Simulation summary

At the r²SCAN+rVV10 level, InSi$_{2}$Sb (P3, no. 143) shows a net magnetic moment μ of 0.00 Bohr magnetons per atom.
According to DFT (r2SCAN), CaMn$_{3}$Pd$_{2}$ (P6/mmm, no. 191) has a net magnetic moment μ of 0.00 Bohr magnetons per atom.
When Li2AuBi (F-43m) is measured, the volume is 18.38 Å³/atom (diffraction). According to r²SCAN+D4, Li$_{2}$AuBi (Pnma, no. 62) has an atomic volume of 19.0 Å³ per atom.
According to DFT (r2SCAN), a (100) slab of TcRu$_{3}$ (Pmma, no. 51) has a workfunction of 4.82 eV.
At the DFT (r2SCAN) level, Ga$_{2}$TiO$_{2}$ (Pmma, no. 51) shows an E$_{form}$ of -1.86 eV/atom.
According to r²SCAN+rVV10, La2LuB3N6 (P-1) has a shear modulus G of 70 GPa and a Young's modulus of 179 GPa.
According to r²SCAN+rVV10, Cu5Se3 (P42212) has an atomic volume of 16.6 Å³ per atom.
At the r²SCAN+rVV10 level, gold monosulfide (C2/m, no. 12) (no spin) shows a shear modulus G of 12.9 GPa and a Young's modulus of 34.4 GPa.
According to r²SCAN+U, Ni2InAlO5 (P-1) has an atomic volume of 10.6 Å³ per atom.
At the DFT (r2SCAN) level, Cr$_{2}$AsP (P2$_{1}$/m, no. 11) (no spin) shows a mass per unit volume of 6.72 g/cc and a DOS at the Fermi level of 0.761 per eV per atom.
According to r²SCAN+U, YNiO(BO$_{3}$) (P2$_{1}$/c, no. 14) has a mass per unit volume of 4.74 g/cc and an energy relative to the most stable decomposition products of 88 meV atom⁻¹.
At the DFT (r2SCAN) level, BiGaO3 (Pcca) shows a mass per unit volume of 7.77 g/cc, an energy relative to the most stable decomposition products of 16 meV atom⁻¹ and an E$_{coh}$ of 4.38 eV/atom.
According to DFT (r2SCAN), MgCoMnAlO$_{6}$ (R-3, no. 148) has a compression modulus of 228 GPa.
According to DFT (r2SCAN), Ba$_{2}$La$_{2}$NbAs$_{5}$ (P-1, no. 2) has an E$_{form}$ of -1.24 eV/atom.
According to r²SCAN+U, ZnCo$_{2}$MnO$_{4}$ (Pmc2$_{1}$, no. 26) has a mass per unit volume of 5.13 g/cc and an energy relative to the most stable decomposition products of 17 meV atom⁻¹.
According to r²SCAN+rVV10, TiWO$_{5}$ (P-1, no. 2) has a mass per unit volume of 6.62 g/cc, an energy relative to the most stable decomposition products of 32 meV atom⁻¹ and an E$_{coh}$ of 6.69 eV/atom.
According to DFT (r2SCAN), PaNiAg4 (P2/m) has an atomic volume of 17.5 Å³ per atom.
According to DFT (r2SCAN), Co2GaB (Cmcm) has a calculated band gap of 0.00 eV.
At the optB86b-vdW level, Zn$_{2}$PdBr$_{6}$ (C2/m, no. 12) shows an E$_{form}$ of -0.64 eV/atom.
At the r²SCAN+rVV10 level, Al$_{2}$SbAs (R3m, no. 160) shows a mass per unit volume of 4.02 g/cc, an energy relative to the most stable decomposition products of 44 meV atom⁻¹ and an E$_{coh}$ of 3.71 eV/atom.
At the DFT (r2SCAN) level, YMo$_{2}$N$_{3}$ (P2$_{1}$/c, no. 14) shows an E$_{form}$ of -1.08 eV/atom.
At the DFT (r2SCAN) level, a (130) slab of Ti$_{4}$BN$_{2}$ (Cmcm, no. 63) shows a workfunction of 3.78 eV.
At the r²SCAN+rVV10 level, YbCrSb (P4/nmm, no. 129) shows a shear modulus G of 36 GPa and a Young's modulus of 90 GPa.
At the r²SCAN+rVV10 level, PtSi$_{2}$P$_{4}$ (P3, no. 143) shows a mass per unit volume of 4.74 g/cc, an energy relative to the most stable decomposition products of 61 meV atom⁻¹ and an E$_{coh}$ of 4.66 eV/atom.
At the r²SCAN+U level, Na$_{3}$Cu$_{3}$O$_{4}$ (C2/m, no. 12) shows an E$_{form}$ of -1.13 eV/atom.
At the DFT (r2SCAN) level, Ta$_{2}$MoC$_{2}$ (I4/mmm, no. 139) shows a net magnetic moment μ of 0.00 Bohr magnetons per atom.
At the hybrid DFT (HSE06) level, CsRaAs (F-43m) shows a calculated direct band gap of 1.65 eV.
According to DFT (r2SCAN), the (113) surface of Cu2CdSiTe2Se2 (Fmm2) has a γ$_{surf}$ of 0.37 J/m2.
At the DFT (r2SCAN) level, a (111) slab of Ti$_{3}$BC$_{2}$ (Cmcm, no. 63) shows a workfunction of 4.22 eV.
According to DFT (r2SCAN), AuSn$_{5}$Ge (P3m1, no. 156) has an E$_{form}$ of 0.00 eV/atom.
At the r²SCAN+U level, MgFeVO4 (Imma) shows an atomic volume of 10.5 Å³ per atom.
Experimentally, ZnMoO4 (P2/c) has a band gap of 3.22 eV (wolframite). At the hybrid DFT (HSE06) level, wolframite-type zinc molybdate shows a calculated direct band gap of 3.56 eV.